With DFT (r2SCAN), we obtain for AgCrSbS4 (Imma) an average volume per atom of 20.9 Å3/atom.

With DFT (PBE), we obtain for Pu2RuCd (P4/mmm, tetragonal) an average volume per atom of 22.7 Å3/atom.

Calculations on C7H4NCl (P1, triclinic) with r2SCAN+D4 yield an average volume per atom of 11.7 Å3/atom.

Measurements on B2O3 (P3121) find a volume of 9.05 Å³/atom (diffraction). With DFT (r2SCAN), we obtain for boron oxide (Ccc2, orthorhombic) an average volume per atom of 11.4 Å3/atom.

Calculations on Li2Ir6B (Fm-3m, cubic) with DFT (r2SCAN) yield an average volume per atom of 13.3 Å3/atom.

With r2SCAN+U, we obtain for Fe2Cr2O5F3 (Amm2, orthorhombic) an average volume per atom of 10.4 Å3/atom.

Calculations on CsMgPdF5 (Cmcm) with r2SCAN+rVV10 yield an average volume per atom of 14.4 Å3/atom.

In experiments on BiOBr (P4/nmm), the volume is 20.64 Å³/atom (diffraction). Calculations on tetragonal bismuth oxybromide (P4/nmm, tetragonal) with vdW-DF-cx yield an average volume per atom of 20.8 Å3/atom.

Calculations on CsMnFe2Se4 (P2) with DFT (r2SCAN) yield an average volume per atom of 31.3 Å3/atom.

Calculations on LaSnSe (P4/nmm, tetragonal) with r2SCAN+rVV10 yield an average volume per atom of 28.2 Å3/atom.

With DFT (r2SCAN), we obtain for BaNiBi3 (P63/mmc, hexagonal) an average volume per atom of 30.3 Å3/atom.

As measured, CaPtO3 (Cmcm) has a volume of 11.40 Å³/atom (diffraction). With hybrid DFT (HSE06), we obtain for CaPtO3 (P6322, hexagonal) an average volume per atom of 13.8 Å3/atom.

Calculations on Gd2NI3 (C2/m) with r2SCAN+rVV10 yield an average volume per atom of 31.2 Å3/atom.

Calculations on Ni5In2Si4O16 (C2/m) with r2SCAN+U yield an average volume per atom of 10.1 Å3/atom.

Calculations on GdSbTe (P4/nmm, tetragonal) with DFT (r2SCAN) yield an average volume per atom of 28.8 Å3/atom.

Calculations on Ca2Co3O8 (P-1, triclinic) with r2SCAN+U yield an average volume per atom of 11.1 Å3/atom.

Experiment gives CsSnCl3 (Pm-3m) a volume of 33.35 Å³/atom (diffraction). Calculations on CsSnCl3 (P213) with DFT (PBE) yield an average volume per atom of 42.9 Å3/atom.

With DFT (r2SCAN), we obtain for KLiZrF6 (Immm, orthorhombic) an average volume per atom of 14.4 Å3/atom.

With DFT (r2SCAN), we obtain for LiAgFe4O8 (R3m, rhombohedral) an average volume per atom of 10.9 Å3/atom.

With DFT (r2SCAN), we obtain for Sr2LaInS4 (P4/nmm, tetragonal) an average volume per atom of 26.7 Å3/atom.

With r2SCAN+rVV10, we obtain for MnThI6 (R3) an average volume per atom of 40.9 Å3/atom.

With DFT (r2SCAN), we obtain for GdHfTa3C5 (R3m) an average volume per atom of 12.2 Å3/atom.

With r2SCANh, we obtain for PbMgO3 (R-3, rhombohedral) an average volume per atom of 12.0 Å3/atom.

With DFT (r2SCAN), we obtain for AcPdSb (F-43m, cubic) an average volume per atom of 28.9 Å3/atom.

In the lab, CsNiCl3 (P63/mmc) shows a volume of 25.93 Å³/atom (100 K, diffraction). Calculations on cesium nickel chloride (Pm-3m, cubic) with r2SCAN+U+rVV10 yield an average volume per atom of 23.7 Å3/atom.

Measurements on ScIr2 (Fd-3m) find a volume of 16.53 Å³/atom (diffraction). Calculations on C15 ScIr2 (Fd-3m) with DFT (r2SCAN) yield an average volume per atom of 16.6 Å3/atom.

As measured, VOBr (Pmmn) has a volume of 17.92 Å³/atom (diffraction). With DFT (PBE), we obtain for VOBr (I4/m) an average volume per atom of 17.5 Å3/atom.

With DFT (PBE), we obtain for CrTiV3N5 (Imm2, orthorhombic) an average volume per atom of 8.7 Å3/atom.

With DFT (PBE), we obtain for AgCrOF2 (Pmma, orthorhombic) an average volume per atom of 12.1 Å3/atom.

Calculations on FrRbV2F6 (Fm-3m, cubic) with r2SCAN+U yield an average volume per atom of 15.5 Å3/atom.

With r2SCAN+rVV10, we obtain for Cs2PdBr5 (I4/mmm, tetragonal) an average volume per atom of 36.5 Å3/atom.

Experiment gives KAu4Sn2 (I-4c2) a volume of 22.86 Å³/atom (diffraction). Calculations on KAu4Sn2 (I-4c2) with DFT (r2SCAN) yield an average volume per atom of 23.6 Å3/atom.